Computed values

Compound	Space group	Case	experiment	Method	Remark	Result
ordered Mg0.5Zn0.5O	P4/mmm, #123	-1.5% uniaxial strain along [100]	Mg0.5Zn0.5O (alloy): band gap = 4.5 eV (film)	HSE06@PBE	-	calculated bandgap 3.57 eV
gadolinium cuprate (Gd2CuO4)	I4/mmm, #139	-	a = 3.89, c = 11.85 Å (tetragonal)	PBE	-	a 3.912 Å; c-axis lattice parameter 11.97 Å; crystallographic density Dx 8.012 g cm⁻³; mean nearest-neighbour (NN) spacing 2.146 Å; shortest Cu–neighbor distance in the first coordination shell 1.956 Å; longest Cu bond length in the first coordination shell 1.956 Å
zinc-blende gallium arsenide	-	+3% biaxial strain in the (001) plane, other dimensions held	unstrained GaAs (F-43m): highest zone-centre phonon = 268.2 cm⁻¹ (far-infrared ellipsometry)	r2SCAN	without LO-TO splitting	maximum zone-center phonon frequency (no LO-TO splitting) 247 cm-1
Al3PAs2	Imm2	-1.5% uniaxial strain along [010]	-	PBE	-	mh* (harmonic average over directions) 0.270 m0; ΔE vs. the undeformed cell 1.737 meV atom⁻¹; tension-positive uniaxial stress -1.667 GPa
LiAg3Cl4	C2/m	-	-	PET-MAD-S 1.6 (machine-learned potential)	-	volume per atom 20.4 Å³ per atom
ScLuAl2O6	P21/c	-	-	PBEsol	-	volume per atom 10.9 Å³ per atom
fcc nickel	-	-	saturation moment per atom = 0.6 μB (bulk value)	LDA+SOC	-	net magnetization 0.64 μB per atom
ordered W0.75Mo0.25Ge0.25Si1.75	Pmm2, #25	+1.5% shear strain between [001] and [010]	-	r²SCAN+rVV10	-	calculated bandgap 0.00 eV
ordered GeS0.25Se0.625Te0.125	Pm, #6	-	-	LDA	-	mh* (harmonic average over directions) 0.404 m0
ordered BiTe0.5Se0.5	P3m1, #156	-	-	HSE06@PBE	doubtful: the step to a band edge, which was taken from another method's bands, may not hold here	calculated bandgap 0.39 eV
BaPbZr2O6	Pmm2, #25	+1% uniaxial strain along [001]	-	PET-OMat-S (machine-learned potential)	-	volume per atom 15.2 Å³ per atom
ordered Sc0.5Al0.5N	P3m1, #156	-3.6% uniaxial strain along [11-20]	-	GLLB-SC	-	mh* (harmonic average over directions) 4.235 m0
LiBi2	Cmcm, #63	-	-	PBEsol	-	crystallographic density Dx 8.786 g cm⁻³; mean nearest-neighbour (NN) spacing 3.225 Å; a 4.557 Å; lattice constant b 15.29 Å; c-axis lattice parameter 4.610 Å; mean bond length between the Li site and its 12 nearest neighbours 3.354 Å
NbW3	Cmmm, #65	-	-	WC	-	near-Fermi-level density of states (DOS, window half-width ≈ 0.2 eV) 0.396 states/eV per atom; ⟨vF⟩ 7.425 10⁵ m/s
delafossite copper indium oxide	-	+0.5% biaxial strain in the (10-10) plane	unstrained CuInO2 (R-3m): a = 3.292, c = 17.388 Å (diffraction)	PBEsol	-	a 3.302 Å; c-axis lattice parameter 17.39 Å; crystallographic density Dx 6.350 g cm⁻³; mean nearest-neighbour (NN) spacing 1.919 Å; shortest O–neighbor distance in the first coordination shell 1.830 Å; longest O bond length in the first coordination shell 1.830 Å
TiNiGe2	Pmn2_1, #31	-	-	SCAN	-	near-Fermi-level density of states (DOS, window half-width ≈ 0.2 eV) 0.390 states/eV per atom
ordered Si0.5Ge0.5	Ama2, #40	+1.5% shear strain between [001] and [010]	Si0.5Ge0.5 (diamond-type random alloy, Fd-3m): highest zone-centre phonon = 490 cm⁻¹ (film, 300 K, Raman scattering)	LDA	without LO-TO splitting	maximum zone-center phonon frequency (no LO-TO splitting) 482 cm-1
BaCdSbF	P4/nmm	-	-	HSE06@PBE	-	calculated lowest direct bandgap 0.840 eV
ScAgSn	P-62m, #189	-	-	optB86b-vdW	doubtful: it includes the strain energy of another functional's geometry	heat of formation -0.50 eV per atom
K5AuO2I2	Pbam, #55	at 2 GPa	-	PBEsol	-	longest O bond length in the first coordination shell 2.011 Å; relative volume variation -6.630 %
CdMnSeTe	Cm, #8	-	-	LDA	-	net magnetization 1.25 μB per atom
tantalum nitride (TaN)	P-62m, #189	-	TaN (phase not stated): formation enthalpy = -58.2 kcal/mol (298 K)	MACE-MPA-0 (machine-learned potential)	-	heat of formation -1.04 eV per atom
Pb2LaIrO6	R-3, #148	-	-	MACE-MPA-0 (machine-learned potential)	-	volume per atom 15.5 Å³ per atom
yttrium oxytelluride (Y2O2Te)	I4/mmm, #139	+1% biaxial strain in the (001) plane	-	PBEsol	-	mh* (harmonic average over directions) 0.417 m0; ΔE vs. the undeformed cell 2.299 meV atom⁻¹; half-trace of the in-plane stress tensor (compression negative) 2.056 GPa
iron (Fe)	Fm-3m, #225	+4.5% biaxial strain in the (110) plane, other dimensions held	unstrained Fe (γ (fcc), Fm-3m): ordered moment = 0.7 μB (for Fe, approximate, metastable γ-Fe at low temperature)	PBEsol	-	⟨vF⟩ 3.404 10⁵ m/s; near-EF spin polarization 22.93 %; maximum spin magnetic moment on a single atom 1.189 μ_B
Nb2Mo4Co7	R3m, #160	-	-	PBEsol	-	near-Fermi-level density of states (DOS, window half-width ≈ 0.4 eV) 1.219 states/eV per atom; near-EF spin polarization -2.47 %; maximum spin magnetic moment on a single atom 0.618 μ_B
HfMo2WN2	P4mm, #99	-	-	LAK	doubtful: it includes the strain energy of another functional's geometry	heat of formation -0.62 eV per atom
2H-aluminum nitride	-	-	volume = 10.43 Å³/atom (diffraction)	LDA	-	volume per atom 10.3 Å³ per atom
NbCoSi	P-62m, #189	+1.12% shear strain between [0001] and [1-100]	-	r2SCAN	-	near-Fermi-level density of states (DOS, window half-width ≈ 0.2 eV) 0.753 states/eV per atom; ΔE vs. the undeformed cell 0.808 meV atom⁻¹; τ 1.743 GPa
Ta2NbW2C5	R-3m, #166	at 10 GPa	-	PBE+rVV10L	-	volume per atom 10.6 Å³ per atom
WTaS2Se2	P-6m2, #187	-	-	PBE+D3(BJ)	-	a 3.283 Å; c-axis lattice parameter 12.41 Å; crystallographic density Dx 8.409 g cm⁻³; mean nearest-neighbour (NN) spacing 2.502 Å; shortest S–neighbor distance in the first coordination shell 2.436 Å; longest S bond length in the first coordination shell 2.436 Å
NiNb2O6	P-1	on the lattice of NiV2O6	-	HSE06	-	maximum spin magnetic moment on a single atom 1.633 μ_B